HSE06 gives SrNi4O8 in No. 166 a largest local moment of 1.70 Bohr magnetons, a magnetization of 0.00 T and a lowest energy among non-FM spin configurations, referenced to FM of -3 meV per magnetic atom. PBEsol gives Nb8FeRh23 in No. 123 a largest local moment of 2.03 Bohr magnetons, a magnetization of 0.00 T, an abs(P(EF)) of 0.00 % and a lowest energy among non-FM spin configurations, referenced to FM of -9 meV per magnetic atom. r2SCAN gives MgMnB2O5 in P-1 a largest local moment of 4.09 Bohr magnetons, a magnetization of 0.00 T and a lowest energy among non-FM spin configurations, referenced to FM of -23 meV per magnetic atom. r2SCAN+U predicts that ilmenite-type MnGeO3 in R-3 has a largest local moment of 4.16 Bohr magnetons, a magnetization of 0.00 T and a lowest energy among non-FM spin configurations, referenced to FM of -41 meV per magnetic atom. Experimentally, it has an ordered moment of 4.6 μB (for Mn, 4.2 K, time-of-flight neutron powder diffraction). r2SCAN gives KGdW in No. 15 (remark: the magnetic order is undecided) a largest local moment of 6.87 Bohr magnetons, a magnetization of 0.00 T and a lowest energy among non-FM spin configurations, referenced to FM of 0.0 meV per magnetic atom. r2SCAN+U gives Na2CrF4 in No. 14 (remark: the magnetic order is undecided) a largest local moment of 3.09 Bohr magnetons, a magnetization of 0.53 T and a lowest energy among non-FM spin configurations, referenced to FM of 1 meV per magnetic atom. r2SCAN predicts that kagome Fe3Sn2 in No. 166 has a largest local moment of 2.64 Bohr magnetons, a magnetization of 1.04 T, an abs(P(EF)) of 23 % and a lowest energy among non-FM spin configurations, referenced to FM of 10 meV per magnetic atom. When it is measured, the ordered moment is 2.02 μB (rhombohedral, for Fe, 4.2 K) and the net moment is 1.18 μB/atom (roughly, at 5 K). r2SCAN gives U2Pt3Al in No. 194 a largest local moment of 2.01 Bohr magnetons, a magnetization of 0.00 T, an abs(P(EF)) of 0.00 % and a lowest energy among non-FM spin configurations, referenced to FM of -99 meV per magnetic atom. r2SCAN gives TmIr in No. 221 (remark: 4f moments left out; the magnetic order is undecided) a largest local moment of 0.08 Bohr magnetons, a magnetization of 0.02 T, an abs(P(EF)) of 22 % and a lowest energy among non-FM spin configurations, referenced to FM of 1 meV per magnetic atom. r2SCAN gives Y7MoNi8Bi8 in F-43m a largest local moment of 1.77 Bohr magnetons, a magnetization of 0.07 T and a lowest energy among non-FM spin configurations, referenced to FM of 4 meV per magnetic atom. r2SCAN predicts that V2GaN MAX phase has a largest local moment of 0.81 Bohr magnetons, a magnetization of 0.00 T, an abs(P(EF)) of 0.00 % and a lowest energy among non-FM spin configurations, referenced to FM of -10 meV per magnetic atom. r2SCAN gives Ni2MnGa in I4/mmm a largest local moment of 3.62 Bohr magnetons, a magnetization of 1.15 T, an abs(P(EF)) of 2 % and a lowest energy among non-FM spin configurations, referenced to FM of 60 meV per magnetic atom. When Ni2MnGa (Fm-3m) is measured, the ordered moment is 3.05 μB (for Mn, 220 K, powder neutron diffraction). When Ni2MnGa (Heusler, Fm-3m) is measured, the saturation magnetisation is 0.603 T (290 K). r2SCAN gives Gd4CCl5 in No. 12 (remark: the magnetic order is undecided) a largest local moment of 7.02 Bohr magnetons, a magnetization of 0.72 T, an abs(P(EF)) of 49 % and a lowest energy among non-FM spin configurations, referenced to FM of -2 meV per magnetic atom. r2SCAN+rVV10 predicts that nickelous oxalate in No. 14 has a largest local moment of 1.65 Bohr magnetons, a magnetization of 0.00 T and a lowest energy among non-FM spin configurations, referenced to FM of -30 meV per magnetic atom. r2SCAN+rVV10 gives MnSb2Se4 in No. 12 a largest local moment of 4.36 Bohr magnetons, a magnetization of 0.00 T and a lowest energy among non-FM spin configurations, referenced to FM of -13 meV per magnetic atom. r2SCAN+rVV10 gives Ba2Ni2Ga in No. 166 (remark: the magnetic order is undecided) a largest local moment of 0.07 Bohr magnetons, a magnetization of 0.08 T and an abs(P(EF)) of 0.00 %. r2SCAN predicts that Co2Pt3 in No. 166 has a largest local moment of 2.14 Bohr magnetons, a magnetization of 0.00 T, an abs(P(EF)) of 0.00 % and a lowest energy among non-FM spin configurations, referenced to FM of -8 meV per magnetic atom. r2SCAN gives NaZn2F6 in No. 162 (remark: the magnetic order is undecided) a largest local moment of 0.17 Bohr magnetons and a magnetization of 0.10 T. r2SCAN+rVV10 predicts that PbNi7C32O32 in No. 1 has a largest local moment of 0.13 Bohr magnetons, a magnetization of 0.00 T and a lowest energy among non-FM spin configurations, referenced to FM of 30 meV per magnetic atom. r2SCAN gives Sc6PdTe2 in No. 189 a largest local moment of 0.04 Bohr magnetons, a magnetization of 0.02 T and an abs(P(EF)) of 14 %. r2SCAN gives HoIr in No. 221 (remark: 4f moments left out; the magnetic order is undecided) a largest local moment of 0.19 Bohr magnetons, a magnetization of 0.00 T, an abs(P(EF)) of 0.00 % and a lowest energy among non-FM spin configurations, referenced to FM of -3 meV per magnetic atom. r2SCAN+U predicts that tetragonal molybdenum(IV) oxide has a largest local moment of 1.24 Bohr magnetons, a magnetization of 0.67 T, an abs(P(EF)) of 100 % and a lowest energy among non-FM spin configurations, referenced to FM of 95 meV per magnetic atom. r2SCANh predicts that NiGa15Si8Te8 in C2 has a largest local moment of 0.20 Bohr magnetons and a magnetization of 0.00 T. r2SCAN gives Cu6InO8 in No. 225 a largest local moment of 0.54 Bohr magnetons, a magnetization of 0.05 T, an abs(P(EF)) of 4 % and a lowest energy among non-FM spin configurations, referenced to FM of -44 meV per magnetic atom.